Computed values

HSE06 hybrid DFT predicts that WMoTe$_{4}$ in Cmm2, #35 has a calculated bandgap of 1.4 eV.
vdW-DF-C09 predicts that Sc$_{6}$PAs$_{5}$ in C2/m, #12 (remark: doubtful: it includes the strain energy of another functional's geometry) has an E$_{f}$ of -1.5 eV atom⁻¹.
Measurements on Ru (hexagonal, P63/mmc) find a density of 12.4 g/cm³. r2SCAN meta-GGA predicts that face-centered cubic Ru has a cell length a of 3.785 Å, a calculated density of 12.38 g/cm3, an average distance from each atom to its closest neighbor of 2.677 Å, a minimum first-shell distance around Ru of 2.677 Å and a maximum distance from Ru to its first-shell neighbors of 2.677 Å.
DFT-LDA gives Ti$_{2}$CoAl$_{4}$ in Cm, #8 a near-Fermi-level density of states (DOS, window half-width ≈ 0.2 eV) of 0.742 states/eV per atom.
When Fe3Se4 (C2/m) is measured, the formation enthalpy is -0.348 eV per atom (give or take 0.044, at 298 K). SevenNet-0 (machine-learned potential) predicts that Fe$_{3}$Se$_{4}$ in Fd$\bar{3}$m, #227 (remark: not the ground state) has an E$_{f}$ of -0.2 eV atom⁻¹.
r2SCAN-L gives MoRh$_{3}$Al$_{2}$ in P4/mmm, #123 (+0.75% [001] uniaxial strain) (remark: doubtful: the average over energy may be far from the value at the Fermi level itself, and can even change the other way) a near-Fermi-level density of states (DOS, window half-width ≈ 0.2 eV) of 0.414 states/eV per atom.
HSE06 hybrid DFT predicts that ScNb$_{3}$C$_{2}$P$_{2}$ in P3m1, #156 (-0.5% [1$\bar{1}$00] uniaxial strain) has a calculated bandgap of 0.0 eV.
PET-OMAD-S (machine-learned potential) predicts that LaZnAl$_{2}$Ga in I4mm, #107 (remark: without LO-TO splitting) has a highest optical phonon frequency at Γ of 268 cm^-1.
r2SCAN meta-GGA gives InGa$_{3}$Al$_{4}$As$_{8}$ in C2, #5 (under 3 GPa) a calculated minimum direct band gap of 1.356 eV.
WC predicts that L10 VRh (under 9 GPa) has a near-Fermi-level density of states (DOS, window half-width ≈ 0.2 eV) of 1.055 states/eV per atom and an average Fermi velocity of 4.520 10⁵ m/s.
MS2 gives Y$_{3}$MnAl$_{3}$Ga$_{2}$ in P$\bar{6}$2m, #189 a calculated bandgap of 0.0 eV.
r2SCAN meta-GGA gives Li$_{3}$MgRh$_{4}$Zn$_{4}$ in Cm, #8 a cell length a of 5.932 Å, a b-axis length of 8.354 Å, a c-axis length of 6.664 Å, a calculated density of 7.404 g/cm3, an average distance from each atom to its closest neighbor of 2.587 Å and a lattice angle β of the conventional cell of 102.7 degrees.
r2SCAN meta-GGA predicts that PbSn2S3 in P-3m1 (on the lattice of PbSn2Se3) (remark: without LO-TO splitting) has a highest optical phonon frequency at Γ of 209 cm^-1.
DFT-LDA predicts that NaAu$_{3}$ZrSe$_{2}$S$_{2}$ in Cmm2, #35 has an average volume per atom of 24 Å³ per atom.
r2SCAN meta-GGA gives Ag$_{2}$Te$_{2}$Se in C2/m, #12 (-4.5% equibiaxial strain in (001), other strain components zero) (remark: doubtful) a strain-induced change in total energy of 41.17 meV atom⁻¹.
r2SCAN meta-GGA gives MgHfO$_{3}$ in P4mm, #99 a calculated bandgap of 2.6 eV.
GGA-PBEsol predicts that CaHfPb$_{2}$O$_{6}$ in P4mm, #99 has an E$_{f}$ of -2.2 eV atom⁻¹.
GGA-PBEsol predicts that Co2Pd3Ni2 in R3m has a net spin moment of 0.9 μB per atom.
HSE06+D3 gives Bi$_{2}$Y$_{2}$Te$_{3}$S$_{3}$ in Pm, #6 an average volume per atom of 30 Å³ per atom.
HSE06+D3 predicts that HI$_{3}$ in P2$_{1}$/m, #11 has an average volume per atom of 42 Å³ per atom.
GGA-PBEsol predicts that Ti4CoAg8Al3 in P4/mmm (at 8 GPa) (remark: doubtful) has a net spin moment of 0.0 μB per atom.
r2SCAN meta-GGA predicts that Hg7Cu in Fmmm has a near-Fermi-level density of states (DOS, window half-width ≈ 0.2 eV) of 0.338 states/eV per atom.
r2SCAN+D3(BJ) predicts that Ga$_{4}$Al$_{4}$TeSe$_{7}$ in P3m1, #156 (+1.5% biaxial strain parallel to (0001)) has a cell length a of 3.845 Å, a c-axis length of 32.37 Å, a calculated density of 4.276 g/cm3, an average distance from each atom to its closest neighbor of 2.477 Å, a minimum first-shell distance around Ga of 2.423 Å and a maximum distance from Ga to its first-shell neighbors of 2.601 Å.
HSE03 gives L12 PuAl$_{3}$ (+4.5% biaxial strain parallel to (001)) a net spin moment of 0.0 μB per atom.